{"formula": "behoite (BeH2O2)", "case": "Be-site Au (AuBe), 1/8 substitution", "xc": "HSE", "remark": "doubtful: it includes the strain energy of another functional's geometry", "substitution energy [eV]": 8.5}
{"formula": "orthorhombic Sn2GeSiO8(010)", "sg": "Imm2, orthorhombic", "case": "9.7 Å thick film", "xc": "MS-PBEl", "remark": "doubtful: it includes the strain energy of another functional's geometry", "E_surf [J m-2]": 0.9}
{"formula": "tetragonal FeAl3Si2", "sg": "I4cm, tetragonal", "case": "Fe-site Mn (MnFe), 1/4 substitution", "xc": "r²SCAN", "DOS near EF (about ±0.4 eV) [states/eV per atom]": 0.243}
{"formula": "tetragonal Sr4Mg3(101)", "sg": "I4/mmm, tetragonal", "case": "8.1 Å thick film", "xc": "r2SCAN+D3(BJ)-ATM+SOC", "remark": "doubtful: it includes the strain energy of another functional's geometry", "E_surf [J m-2]": 0.6}
{"formula": "tetragonal La2Sc2Bi2P", "sg": "I4/mmm, tetragonal", "xc": "GGA-PBEsol", "c33 [GPa]": 147.2, "c44 [GPa]": 16.24, "polycrystalline Poisson's ratio ν (Hill average)": 0.276, "polycrystalline longitudinal sound velocity [km/s]": 3.941, "vt (polycrystal) [km/s]": 2.194, "θD from the mean sound velocity [K]": 240.1}
{"formula": "triclinic In2Al2AsSb3", "sg": "P1, triclinic", "xc": "PET-OMAD-S+D3(BJ) (machine-learned potential)", "min. optical phonon freq. at Γ (imag. as negative) [cm⁻¹]": 33.27}
{"formula": "hexagonal HfPdNiAl", "sg": "P6_3mc, hexagonal", "xc": "HSE12s", "DOS near EF (about ±0.4 eV) [states/eV per atom]": 0.437}
{"formula": "LaYPS", "sg": "R3m", "xc": "r2SCAN+D3(BJ)+SOC", "remark": "doubtful: it includes the strain energy of another functional's geometry", "formation energy per atom [eV per atom]": -2.2}
{"formula": "monoclinic GaAl2N3", "sg": "C2/m, monoclinic", "case": "neutral N vacancy (VN) (site 1 of 4), supercell of 48 atoms", "xc": "PBE0", "calculated maximum gap around the Fermi energy [eV]": 2.486, "calculated ε(lowest unoccupied) − ε(highest occupied) [eV]": 1.242, "cell spin magnetic moment [Bohr magnetons]": 1, "max. atomic spin moment ms [Bohr magnetons]": 0.124, "experiment": "GaAl2N3 (alloy, P63mc): band gap = 4.87 eV (film, optical transmittance and reflectance)"}
{"formula": "orthorhombic PbSn2Te3(100)", "sg": "Immm, orthorhombic", "case": "11.2 Å thick film", "xc": "HSE", "electron affinity [eV]": 4.2}
{"formula": "Sr2Cu3Al6", "sg": "P31m", "xc": "LDA", "DOS near EF (about ±0.4 eV) [states/eV per atom]": 0.455}
{"formula": "ZrCoPt2", "case": "(100) film, about 8 Å thick ({110} on the underlying tetragonal axes), with Ir for the outermost Co", "xc": "GGA-PBEsol", "work function φ [eV]": 4.4}
{"formula": "Te2As2S", "sg": "R-3m", "case": "sheet, 3 layers", "xc": "LDA", "electron affinity [eV]": 4.2}
{"formula": "Pt2AuZn6", "sg": "C2/m", "case": "(001) surface, 15.7 Å film", "xc": "HSE12s", "remark": "doubtful", "work function φ [eV]": 3.8}
{"formula": "double perovskite Sr2CoNbO6", "sg": "Fm-3m, cubic", "case": "neutral Li in an interstitial position (Li_i), supercell of 40 atoms", "xc": "mBEEF", "cell spin magnetic moment [Bohr magnetons]": 15, "max. atomic spin moment ms [Bohr magnetons]": 3.008}
{"formula": "trigonal Na2ThAs2(10-11)", "sg": "P-3m1, trigonal", "case": "10.3 Å thick film", "xc": "HSE", "calculated Eg^dir [eV]": 0.539}
{"formula": "monoclinic MgZrTa2O8", "sg": "P2, monoclinic", "case": "O-site P (PO) (site 2 of 4), 1/16 substitution", "xc": "N12", "cell spin magnetic moment [Bohr magnetons]": 1, "max. atomic spin moment ms [Bohr magnetons]": 0.278}
{"formula": "tetragonal ScPd4Au3", "sg": "I4/mmm, tetragonal", "xc": "r²SCAN", "a-axis length [Å]": 4.125, "c lattice constant [Å]": 15.29, "theoretical density [g/cc]": 13.55, "average nearest-neighbour interatomic distance [Å]": 2.795, "shortest interatomic distance [Å]": 2.789}
{"formula": "WPdNi6", "sg": "P4/mmm", "case": "neutral Pd vacancy, 32-atom cell, from the pure elements", "xc": "GGA-PBEsol", "E_f [eV]": 1.7}
{"formula": "monoclinic Sr2Mn2SnO8(110)", "sg": "C2/m, monoclinic", "case": "15.5 Å thick film", "xc": "r²SCAN", "calculated Eg [eV]": 1.4}
{"formula": "trigonal Ag2Cu", "sg": "P3m1, trigonal", "case": "Ag-site Li (LiAg) (site 6 of 6), 1/24 substitution", "xc": "r²SCAN", "a-axis length [Å]": 2.818, "c lattice constant [Å]": 20.14, "mean dopant-site bond length (CN = 12) [Å]": 2.788, "relative variation of the volume per atom [%]": -0.607}
{"formula": "rhombohedral Ru3Ir3Co", "sg": "R3m, rhombohedral", "xc": "GGA-PBEsol", "total magnetic moment per atom [μB per atom]": 0.2}
{"formula": "Ta2TiSiC4", "sg": "P3m1", "case": "(11-20) surface, 6.5 Å film", "xc": "HISS", "remark": "doubtful: it includes the strain energy of another functional's geometry", "E_surf [J m-2]": 2.1}
{"formula": "hexagonal Co3Cu", "sg": "P-6m2, hexagonal", "case": "Cu-site Pd (PdCu), 25% Pd substitution", "xc": "HSE", "remark": "doubtful: the cell isn't fully relaxed", "DOS near EF (about ±0.4 eV) [states/eV per atom]": 0.352, "spin polarization ratio near the Fermi energy [%]": -34.73, "cell spin magnetic moment [Bohr magnetons]": 23.6, "max. atomic spin moment ms [Bohr magnetons]": 2.207}
{"formula": "monoclinic CsAsH", "sg": "C2/m, monoclinic", "case": "neutral H vacancy (VH), supercell of 54 atoms", "xc": "r²SCAN", "cell spin magnetic moment [Bohr magnetons]": 1, "max. atomic spin moment ms [Bohr magnetons]": 0.232}
{"formula": "orthorhombic Fr4RbBr5", "sg": "Immm, orthorhombic", "xc": "r²SCAN", "electron effective mass [m_e]": 0.35}
{"formula": "triclinic ordered Si0.25Ge0.75S2", "sg": "P1, triclinic", "xc": "HSE06+D3(BJ)", "remark": "doubtful: it includes the strain energy of another functional's geometry", "formation energy per atom [eV per atom]": -0.6}
{"formula": "V2MnPd8", "sg": "C2/m", "xc": "r2SCAN+rVV10", "remark": "doubtful: it includes the strain energy of another functional's geometry", "formation energy per atom [eV per atom]": -0.3}
{"formula": "trigonal MgZn5Se4Te2(10-10)", "sg": "P31m, trigonal", "case": "12.4 Å thick film", "xc": "TM", "calculated Eg^dir [eV]": 2.099}
{"formula": "TaCo2", "sg": "Cmcm", "xc": "r²SCAN", "DOS near EF (about ±0.4 eV) [states/eV per atom]": 1.236, "spin polarization ratio near the Fermi energy [%]": -15.96, "max. atomic spin moment ms [Bohr magnetons]": 1.689}
{"formula": "In3Se", "sg": "R-3m", "case": "I substituting for Se, 1 in 7", "xc": "PBEsol+D3(BJ)", "DOS near EF (about ±0.4 eV) [states/eV per atom]": 0.406}
{"formula": "LiOsCl6", "sg": "C2/m", "case": "neutral Li-on-Os antisite, 32-atom cell, from the pure elements", "xc": "HSE", "remark": "doubtful: it includes the strain energy of another functional's geometry", "E_f [eV]": 2.7}